{"compound": "InGa4As5", "space_group": "I-4", "method": "r2SCAN", "shear sound speed (polycrystalline) [km s⁻¹]": 2.836, "ΘD (elastic) [K]": 325.7}
{"compound": "Ca2RuTaO6", "space_group": "P4/mmm", "system": "at 12 GPa", "method": "PBEsol", "calculated electronic band gap [eV]": 0.0}
{"compound": "Zn5S3SeTe", "space_group": "Imm2", "system": "-1.5% biaxial strain in the (001) plane, other dimensions held", "method": "r2SCAN", "E_strained − E_unstrained [meV per atom]": 5.151, "direction-averaged in-plane stress σip (positive for tension) [GPa]": -2.400}
{"compound": "Ga4TeSSe2", "system": "2D sheet", "method": "PBE+D4", "remark": "doubtful", "EA [eV]": 4.0}
{"compound": "Ti3NbCo12", "space_group": "No. 65", "system": "-2.25% (010) biaxial strain", "method": "LDA", "density of states within about 0.4 eV of the Fermi energy [states/eV per atom]": 1.251}
{"compound": "Cu2GaAlO4", "space_group": "No. 10", "method": "PBEsol", "CBM effective mass [m₀]": 0.54}
{"compound": "HfSi3C4", "space_group": "No. 115", "method": "MS2", "remark": "doubtful: it includes the strain energy of another functional's geometry", "ΔEf [eV per atom]": -0.1}
{"compound": "AlFeP2S6", "system": "2D sheet, ε = +2.4% along the shortest lattice translation, zero transverse strain", "method": "PBEsol", "EA [eV]": 4.5}
{"compound": "HfVS4", "space_group": "P-3m1", "method": "LDA", "remark": "doubtful", "density of states within about 0.2 eV of the Fermi energy [states/eV per atom]": 0.309, "DOS spin polarization near EF [%]": 65.88}
{"compound": "Sr2GaTaO6", "space_group": "I4/m", "system": "+1% biaxial strain in the (001) plane, other dimensions held", "method": "mBJ", "remark": "doubtful", "hole eff. mass (directional harmonic avg.) [m₀]": 1.703}
{"compound": "MgSnAs2", "space_group": "R3m", "system": "-1.5% uniaxial strain along [0001]", "method": "PBEsol", "average transverse strain [%]": 0.327}
{"compound": "PZT 50/50 (Pb2ZrTiO6)", "space_group": "No. 99", "system": "+2.4% (001) biaxial strain", "method": "PBEsol", "atomic volume [Å^3/atom]": 14}
{"compound": "monoclinic nickel diphosphide", "measured": "optical gap 0.73 eV (298 K)", "method": "LDA", "calculated electronic band gap [eV]": 0.3}
{"compound": "hafnium titanate (HfTiO4)", "space_group": "No. 166", "method": "PBEsol", "atomic volume [Å^3/atom]": 10}
{"compound": "NbTiS4", "space_group": "P-6m2", "system": "+1.12% shear strain between [11-20] and [1-100]", "method": "LDA", "calculated electronic band gap [eV]": 0.0}
{"compound": "Ag5InSnSb", "space_group": "No. 25", "system": "+3% (001) biaxial strain", "method": "PBEsol", "remark": "doubtful", "longest Sn–X distance (X = first-shell neighbor) [Å]": 3.184}
{"compound": "BaAl2ZrO6", "space_group": "R32", "system": "at 4.5 GPa", "method": "PBEsol", "volumetric strain [%]": -2.427}
{"compound": "Sc2YN3", "space_group": "I4/mmm", "system": "on the lattice of Sc2InN3", "method": "LDA", "density of states within about 0.2 eV of the Fermi energy [states/eV per atom]": 0.034}
{"compound": "NbMoN2", "space_group": "No. 164", "system": "+3% (11-20) biaxial strain", "method": "PBE", "atomic volume [Å^3/atom]": 11}
{"compound": "high quartz (silica)", "measured": "SiO2 (P42/mnm): optical gap 8.75 eV (single crystal, 290 K, optical absorption threshold)", "method": "HSE06@PBE", "calculated smallest valence-to-conduction band gap at the same k-point [eV]": 7.540}
{"compound": "Al3GaP4", "space_group": "No. 215", "system": "+1.6% (111) biaxial strain", "method": "GFN1-xTB (tight binding)", "E_strained − E_unstrained [meV per atom]": 4.728, "direction-averaged in-plane stress σip (positive for tension) [GPa]": 2.209}
{"compound": "GeSi2O6", "space_group": "No. 21", "system": "under biaxial strain of +3.6% in the (100) plane, other dimensions fixed", "method": "PBEsol", "CBM effective mass [m₀]": 0.52}
{"compound": "GeSi2C2Sn", "space_group": "No. 156", "method": "rev-vdW-DF2", "lattice constant a [Å]": 3.095, "lattice constant c [Å]": 11.23, "calculated density [g/cm³]": 4.840, "mean nearest-neighbour distance [Å]": 2.051}
{"compound": "ScInN2", "space_group": "No. 166", "method": "PET-OMat-S+D3(BJ) (machine-learned potential)", "softest optical mode frequency at q = 0 (negative if unstable) [cm-1]": 143.4}